Computed values

Crystal	Symmetry	Case	experimental value	Functional	Result
ordered Sn0.5Ge2.5N4	No. 216	+1.6% biaxial strain parallel to (001)	-	r2SCAN+SOC	calculated direct band gap 2.011 eV
In2PbBr2I2	No. 12	+2.4% (100) biaxial strain, out-of-plane dimension fixed	-	r²SCAN	calculated direct band gap 2.060 eV
BeO	F-43m	-1.5% biaxial strain in the (001) plane	unstrained BeO (wurtzite, P63mc): band gap 10.6 eV	DD-r2SCANH	calculated direct band gap 11.62 eV
Sr2Mg3O5	No. 71	uniaxial strain ε = -0.8% along [001]	-	HSE	calculated direct band gap 3.346 eV; strain energy 0.516 meV/atom; σ (uniaxial, tension positive) -1.620 GPa
Mg2CdZn3Te6	P3m1	+1.6% biaxial strain in the (0001) plane	-	evGW0@r2SCAN	calculated direct band gap 2.397 eV
ordered Ga0.5Al0.5BAs2	No. 38	-	-	HSE	calculated direct band gap 1.408 eV
Ca3PCl3	Pm-3m	-	-	TPSSh	calculated direct band gap 2.597 eV
Zn2HfO4	Pbam	-	-	HSE	calculated direct band gap 4.425 eV
MgTl2S4	No. 166	-	-	BEEF-vdW	calculated direct band gap 0.465 eV
LiLa2AuO2Te2	P-4m2	-0.75% biaxial strain in the (001) plane	-	r2SCAN+D3(BJ)	calculated direct band gap 1.710 eV
stannite CuZn2GaSe4	I-42m	-	-	HSE	calculated direct band gap 1.764 eV
Be2Sn2P3As	C2	+1.2% biaxial strain in the (001) plane	-	DD-r2SCANH	calculated direct band gap 1.711 eV